Simulation summary

BiSb3S2Te4 (space group No. 8), N substituting for S (next to 3 Bi), sublattice concentration 1/6
functional: PBE+D3(BJ)
cell length a: 7.124 Å
lattice constant b: 4.117 Å
c-axis length: 19.60 Å
doped-site bond distance d_avg, averaged over the 3 nearest neighbours: 2.276 Å
change in average atomic volume: -1.891 %

HfSnS4 (space group No. 12)
functional: PBE+D3(BJ)
cell length a: 23.89 Å
lattice constant b: 3.624 Å
c-axis length: 6.359 Å
mass density: 5.293 g/cm³
average nearest-neighbor distance ⟨dNN⟩: 2.547 Å
angle between the a and c axes of the conventional cell: 104.1 deg

rutile NiF2 (space group P42/mnm), O substituting for F, under -0.8% of biaxial strain in the (001) plane, 1 in 16
functional: DFT (PBEsol)
cell length a: 4.597 Å
c-axis length: 3.040 Å
doped-site bond distance d_avg, averaged over the 3 nearest neighbours: 1.853 Å
change in average atomic volume: -0.715 %

ilmenite-type lithium tantalate
functional: DFT (PBEsol)
cell length a: 5.209 Å
c-axis length: 14.21 Å

sinoite (disilicon dinitride oxide), S substituting for N, sublattice concentration 1/12
functional: DFT (PBEsol)
cell length a: 9.152 Å
lattice constant b: 5.495 Å
c-axis length: 4.899 Å
doped-site bond distance d_avg, averaged over the 3 nearest neighbours: 2.229 Å
change in average atomic volume: 2.577 %

Cs2PtBr6, (110) film, about 8 Å thick
functional: DFT (PBEsol)
cell length a: 7.507 Å
lattice constant b: 10.62 Å
average nearest-neighbor distance ⟨dNN⟩: 2.724 Å
distance between the outermost atomic planes: 7.057 Å

cotunnite-type calcium hydride (space group No. 62), Y substituting for Ca, sublattice concentration 1/8
functional: DFT (r2SCAN)
cell length a: 5.849 Å
lattice constant b: 3.572 Å
c-axis length: 6.757 Å
doped-site bond distance d_avg, averaged over the 9 nearest neighbours: 2.287 Å
change in average atomic volume: -0.616 %

Al2SbAs (space group P-4m2), Si substituting for Al, 1 in 16
functional: DFT (PBEsol)
cell length a: 4.197 Å
c-axis length: 5.901 Å
doped-site bond distance d_avg, averaged over the 4 nearest neighbours: 2.538 Å
change in average atomic volume: -0.095 %

InGaAlSb3 (space group No. 44)
functional: DFT (PBEsol)
cell length a: 4.438 Å
lattice constant b: 4.445 Å
c-axis length: 18.71 Å

CdZn2Te3 (space group No. 156)
functional: DFT (r2SCAN)
cell length a: 4.420 Å
c-axis length: 10.91 Å

MgCdZn2O4 (space group No. 6)
functional: DFT (PBEsol)
cell length a: 5.322 Å
lattice constant b: 3.309 Å
c-axis length: 5.804 Å
mass density: 5.385 g/cm³
average nearest-neighbor distance ⟨dNN⟩: 1.986 Å
angle between the a and c axes of the conventional cell: 90.41 deg

K5CuSb2 (space group No. 166), Sn substituting for Sb, 1 in every 8, with +1.2% equibiaxial strain parallel to (0001) in the ordered crystal's frame
functional: DFT (PBEsol)
cell length a: 5.961 Å
c-axis length: 27.94 Å
mean distance between the dopant and the closest atom: 2.486 Å
change in average atomic volume: 0.525 %

HfZr5N6 (space group C2/m)
functional: DFT (r2SCAN)
cell length a: 16.83 Å
lattice constant b: 3.231 Å
c-axis length: 5.606 Å
angle between the a and c axes of the conventional cell: 109.5 deg

zincblende cadmium telluride
functional: DFT (LDA)
cell length a: 6.422 Å
lab value: a = 6.481 Å (zincblende, 300 K)

ReO3-type tungsten(VI) oxide, N substituting for O, N doping level: 8.33%
functional: DFT (r2SCAN)
cell length a: 3.823 Å
doped-site bond distance d_avg, averaged over the 2 nearest neighbours: 1.941 Å
change in average atomic volume: 1.220 %

antimony(III) telluride, free-standing 2D crystal
functional: DFT (PBE)
cell length a: 4.312 Å
distance between the outermost atomic planes: 7.419 Å

PtNiGeSi (space group No. 6), Ga substituting for Pt (next to 2 Ge, 2 Ni, 2 Pt and 4 Si), sublattice concentration 1/8
functional: DFT (PBE)
cell length a: 5.374 Å
lattice constant b: 3.633 Å
c-axis length: 6.037 Å
doped-site bond distance d_avg, averaged over the 10 nearest neighbours: 2.710 Å
change in average atomic volume: 0.984 %

Ti2N2O (space group No. 36)
functional: DFT (PBE)
cell length a: 10.09 Å
lattice constant b: 6.053 Å
c-axis length: 5.465 Å
mass density: 2.780 g/cm³
average nearest-neighbor distance ⟨dNN⟩: 1.859 Å
minimum interatomic distance: 1.825 Å

silicon-XII, substitutional Sb atom (site 2 of 2), sublattice concentration 1/32
functional: DFT (PBE)
cell length a: 9.544 Å
c-axis length: 5.687 Å
doped-site bond distance d_avg, averaged over the 4 nearest neighbours: 2.637 Å
change in average atomic volume: 2.149 %

Cd4ZnS3Se2 (space group No. 160), Al substituting for Cd (site 2 of 4), Al doping level: 8.33%
functional: DFT (PBEsol)
cell length a: 4.127 Å
c-axis length: 50.54 Å
doped-site bond distance d_avg, averaged over the 4 nearest neighbours: 2.303 Å
change in average atomic volume: -0.495 %

NbMoTe4 (space group No. 187)
functional: rVV10
cell length a: 3.669 Å
c-axis length: 14.04 Å
mass density: 7.094 g/cm³
average nearest-neighbor distance ⟨dNN⟩: 2.803 Å
mean interatomic distance between niobium and its 6 nearest neighbouring atoms: 2.828 Å

6H-zinc sulphide, Cl substituting for S (site 2 of 3), sublattice concentration 1/18
functional: DFT (PBE)
cell length a: 3.876 Å
c-axis length: 19.05 Å
doped-site bond distance d_avg, averaged over the 4 nearest neighbours: 2.592 Å
change in average atomic volume: 2.385 %

zirconium silicon sulfide (space group No. 129)
functional: DFT (r2SCAN)
cell length a: 3.549 Å
c-axis length: 8.143 Å
lab value: a = 3.55, c = 8.07 Å (diffraction)

In5P4As (space group No. 8), S substituting for P (site 3 of 4), sublattice concentration 1/12
functional: DFT (r2SCAN)
cell length a: 7.342 Å
lattice constant b: 4.233 Å
c-axis length: 17.25 Å
doped-site bond distance d_avg, averaged over the 4 nearest neighbours: 2.658 Å
change in average atomic volume: 1.140 %

MoSeTe (space group No. 187), Cr substituting for Mo (next to 3 Se and 3 Te), Cr doping level: 25%
functional: rev-vdW-DF2
remark: doubtful
cell length a: 3.399 Å
c-axis length: 26.95 Å
doped-site bond distance d_avg, averaged over the 6 nearest neighbours: 2.546 Å
change in average atomic volume: -1.754 %

G-phase Hf6Ni16Ge7, Sn substituting for Ge (site 2 of 2), sublattice concentration 1/7
functional: DFT (PBEsol)
cell length a: 11.54 Å
doped-site bond distance d_avg, averaged over the 8 nearest neighbours: 2.460 Å
change in average atomic volume: 1.971 %

calcite-type indium borate (space group No. 167), N substituting for O, sublattice concentration 1/24
functional: DFT (r2SCAN)
cell length a: 4.853 Å
c-axis length: 15.54 Å
mean distance between the dopant and the closest atom: 1.452 Å
change in average atomic volume: 0.587 %

CsAg2I3 (space group No. 63)
functional: DFT (PBEsol)
cell length a: 11.33 Å
lattice constant b: 13.97 Å
c-axis length: 5.853 Å
mass density: 5.231 g/cm³
average nearest-neighbor distance ⟨dNN⟩: 2.978 Å
mean interatomic distance between cesium and its 8 nearest neighbouring atoms: 3.902 Å

MnTaSe2Te2 (space group P-6m2), Ni substituting for Mn, 1 in 4
functional: rVV10
remark: not the ground state
cell length a: 3.578 Å
c-axis length: 13.09 Å
doped-site bond distance d_avg, averaged over the 6 nearest neighbours: 2.654 Å
change in average atomic volume: -0.712 %

monoclinic gallium(III) sulfide (space group No. 9)
functional: DFT (PBE)
cell length a: 11.45 Å
lattice constant b: 6.565 Å
c-axis length: 7.148 Å
lab value: a = 11.127, b = 6.412, c = 7.038 Å (monoclinic alpha'-Ga2S3, 300 K, powder XRD, on the paper's own axes)

ScInN2 (space group No. 12)
functional: DFT (LDA)
cell length a: 13.99 Å
lattice constant b: 3.223 Å
c-axis length: 6.352 Å
mass density: 6.721 g/cm³
average nearest-neighbor distance ⟨dNN⟩: 2.229 Å
angle between the a and c axes of the conventional cell: 103.6 deg

Pb2SSe (space group No. 123)
functional: DFT (PBEsol)
cell length a: 4.249 Å
c-axis length: 6.004 Å